Task: estimate the r²SCAN result for LaAsO4 in I4_1/amd.
Answer: calculated minimum direct band gap 4.87 eV

Q: What does RPBE give for hexagonal PdTe (compare: mixture)?
A: The volume calculated with the RPBE functional is 22.65 Å^3/atom and the RPBE enthalpy of formation ΔHf at 0 K is -0.315 eV per atom.
When it is measured, the volume is 21.17 Å³/atom (diffraction) and the formation enthalpy is -9 kcal/mol, or -0.195 eV/atom (298 K).

Q: What does r²SCAN give for PaNiGa in P-62m?
A: The net magnetic moment μ is 0.16 Bohr magnetons per atom.

Q: What does r2SCAN+rVV10 give for Cs2UHfTe6 in Fm-3m?
A: The enthalpy of formation is -0.98 eV per atom.

Q: What does PBE give for rocksalt LiI?
A: The net magnetic moment μ is 0.00 Bohr magnetons per atom.

Task: estimate the HSE06 result for Fe3O4 in Imma.
Answer: enthalpy of formation -1.73 eV per atom
Experimentally, Fe3O4 (α, Fd-3m) has a formation enthalpy of -267.9 kcal/mol (298 K).

Q: What does HSEsol give for Lu2O2IBr in P21/m?
A: The calculated minimum direct band gap is 4.43 eV, the calculated band gap including spin-orbit coupling is 4.33 eV, the crystallographic density Dx is 6.56 g/cm³ and the ΔE vs. competing phases is 46 meV atom⁻¹.

Q: What does PBE give for Al2Se3 in Cc?
A: The enthalpy of formation is -0.84 eV per atom.
Measurements on it find a formation enthalpy of -569 kJ/mol (298 K, thermochemical tables).

Q: What does PBE+U give for Ba2CrRuO6 in P6_3mc?
A: The V/N is 13.7 Å^3/atom.

Task: estimate the r2SCAN+U result for MnAl2BO6 in P2_1.
Answer: calculated band-gap energy 2.28 eV

Task: estimate the r2SCAN+U result for CuCdFe4O8 in Cm.
Answer: V/N 11.3 Å^3/atom

Q: What does HSE06 with spin-orbit coupling where it matters give for CaB2C2 in I4/mcm (carriers: electrons)?
A: The average electron effective mass is 0.57 m0.

Q: What does r2SCAN+U give for CaUO4 in R-3m?
A: The enthalpy of formation is -3.44 eV per atom.
Measurements on it find a formation enthalpy of -2002 kJ/mol, or -3.458 eV/atom.

Q: What does PBEsol give for RbVCl3 in P6_3/mmc?
A: The energy width W of the d bands nearest the Fermi level is 3.20 eV, the maximum hopping amplitude t_max of the frontier d bands is 0.638 eV and the frontier d-level spread is 1.25 eV.

Task: estimate the the free ion's multiplets result for filled skutterudite YbCo4P12.
Answer: effective paramagnetic moment μ_eff of the isolated f-electron ion at 300 K 0.00 μ_B

Q: What does r²SCAN give for CaAl2SiO6 in P21/c?
A: The crystallographic density Dx is 3.44 g/cm³, the ΔE vs. competing phases is 24 meV atom⁻¹ and the crystal binding energy relative to isolated atoms is 6.39 eV per atom.
Measurements on CaAl2SiO6 (diopside type, C2/c) find a density of 3.435 g/cm³ (298 K, X-ray).